Computed values

r²SCAN+rVV10 predicts that sodium calcium phosphate (NaCaPO4) in P3m1 has a calculated band-gap energy of 5.36 eV.
DFT (PBE) gives CuSiNS in Pca21 a magnetic moment of 0.00 μB/atom.
DD-r²SCANH with spin-orbit coupling gives Na2CdSe2 in P3m1 a calculated band-gap energy of 1.97 eV.
the Hubbard-I limit (on PBEsol, with multiplets scaled to measurement) predicts that Eu2HfO4Cl2 in I4/mmm has a CT energy (filled bands → 4f) of 3.0 eV and a rare-earth valence (Hubbard-I) of 3.
DFT (r2SCAN) gives Li2CrHO2 in P-3m1 a ΔHf of -1.77 eV atom⁻¹.
DFT (PBE) gives platinum monoboride (PtB) in P-6m2 a ΔHf of 0.08 eV atom⁻¹.
DFT (r2SCAN) predicts that LuFe2Si2 (lutetium iron silicide) in Pbcm has a maximum atomic magnetic moment μ_max of 2.29 Bohr magnetons, a saturation magnetic polarisation Js of 0.00 T and an energy gain of the FM state over the most stable alternative spin configuration of -112 meV per magnetic atom.
r²SCAN+U gives potassium vanadium trifluoride (KVF3) in Cmc21 a cell volume per atom of 14.7 Å3/atom. In the lab, KVF3 (Pm-3m) shows a volume of 14.10 Å³/atom (diffraction).
HSEsol gives Ba2SnBr3Cl3 in Pnma a cell volume per atom of 29.3 Å3/atom.
DFT (r2SCAN) predicts that CdNi3S4 (cadmium nickel sulfide) in Pm-3n has a magnetic moment of 0.00 μB/atom.
r²SCAN+rVV10 predicts that K2LaIO6 in Fm-3m has a cell volume per atom of 15.2 Å3/atom.
r²SCAN+rVV10 predicts that SiAs in P-3m1 has a mass density of 3.73 g/cc, a signed distance to the hull of all other phases (positive above) of 19 meV per atom and an atomization energy per atom of 4.03 eV atom⁻¹. Experiment gives SiAs (C2/m) a density of 3.76 g/cm³.
DFT (r2SCAN) predicts that AgNbSe2 (silver niobium selenide) in P63mc has a cell volume per atom of 20.8 Å3/atom.
DD-r²SCANH predicts that LiMgAlF6 (lithium magnesium aluminum fluoride) in P312 has a calculated band-gap energy of 14.47 eV.
DFT (r2SCAN) predicts that Y2MnFeO6 (yttrium manganese iron oxide) in P21/c has a cell volume per atom of 11.2 Å3/atom.
DFT (PBE) gives Ca4TiN4 (calcium titanium nitride) in P-1 a ΔHf of -1.14 eV atom⁻¹.